Simulation summary

Crystal & Symmetry & Case & Theory & Remark & Result & measured \\
\hline
La$_2$BiAlO$_6$ & P4/mmm & - & AM05 & - & average DOS within approximately ±0.2 eV of the Fermi level 0.320 states/eV per atom & - \\
Ta$_2$Co$_{12}$P$_7$ & P$\bar{6}$ & - & SevenNet-0 (machine-learned potential) & - & lowest zone-center optical phonon frequency (negative if imaginary) -51.71 cm⁻¹ & - \\
PdAuGe$_2$ & Pmn2$_1$ & - & PET-OMat-S (machine-learned potential) & - & E$_{form}$ -0.19 eV per atom & - \\
Ga$_4$S$_3$Se$_3$ & P2/m & - & PBE+D3(BJ) & - & E$_{form}$ -0.56 eV per atom & - \\
VTaO4 & P-4m2 & on the lattice of ScTaO4 & DFT-r2SCAN & - & calculated band gap 0.78 eV & - \\
MgCu2-type HfMo$_2$ & - & - & DFT-PBEsol & without LO-TO splitting & highest Γ-point phonon frequency 343 cm⁻¹ & - \\
MgCdIn$_4$Se$_8$ & F$\bar{4}$3m & - & DFT-PBE & - & directionally averaged hole effective mass (harmonic mean) 0.892 m_0 & - \\
Pb$_2$SSe & R$\bar{3}$m & - & DFT-PBE & - & volume per atom 28.5 Å³ per atom & - \\
CoNi$_3$Si$_4$ & Pm & +2% biaxial strain parallel to (100) & PET-MAD-S 1.6 (machine-learned potential) & - & volume per atom 12.1 Å³ per atom & - \\
MgCd$_2$O$_3$ & P$\bar{3}$m1 & -1% biaxial strain parallel to (0001) & DFT-PBEsol & - & volume per atom 11.7 Å³ per atom & - \\
rubidium hexafluoroarsenate & R$\bar{3}$ & - & HSE06@PBE & - & calculated band gap 7.55 eV & - \\
TiRuTe & F$\bar{4}$3m & - & DFT-HSE06 & - & calculated minimum direct energy gap 2.037 eV & - \\
Cu2GaAlO4 & C2/m & - & DFT-r2SCAN & - & ⟨d$_{NN}$⟩ (Ga site, 6-fold coordination) 1.980 Å & - \\
Al$_2$SeS & P$\bar{6}$m2 & - & PBEsol+D3 & - & electron effective mass 0.78 m_0 & - \\
CdGa$_2$SnO$_6$ & P$\bar{3}$m1 & +1% biaxial strain parallel to (0001) & CHGNet 0.3.0+D3(BJ) (machine-learned potential) & - & volume per atom 12.3 Å³ per atom & - \\
Ga$_5$AlAs$_6$ & P3m1 & - & DFT-PBEsol & - & Θ$_D$ (elastic) 336.4 K & - \\
Ti$_3$Zn & Pm$\bar{3}$m & - & PW91 & - & E$_{form}$ -0.11 eV per atom & - \\
HgZnTe$_2$ & P3m1 & P3m1 chemical order, 17% hetero-pairs & PBE+D3 & doubtful: it includes the strain energy of another functional's geometry & E$_{form}$ -0.22 eV per atom & - \\
LiMg6GaO8 & P4/mmm & - & r2SCAN+rVV10 & doubtful: it includes the strain energy of another functional's geometry & E$_{form}$ -2.84 eV per atom & - \\
Ta$_3$NiSi$_4$ & Pm & - & AM05 & - & average DOS within approximately ±0.2 eV of the Fermi level 0.436 states/eV per atom & - \\
HgZn3S2Se2 & Pmm2 & - & DFT-PBEsol & - & E$_{form}$ -0.58 eV per atom & - \\
Cs2SnI6 & Fm-3m & +1.5% biaxial strain in the (001) plane & DFT-PBEsol & - & volume per atom 43.3 Å³ per atom & unstrained Cs2SnI6 (Fm-3m): volume = 43.67 Å³/atom (293 K, diffraction) \\
HfPt$_3$Si$_4$ & Pm & - & LDA (VWN) & - & calculated band gap 0.00 eV & - \\
Ti$_2$GeO$_6$ & C222 & - & DFT-PBEsol & - & calculated minimum direct energy gap 3.789 eV & - \\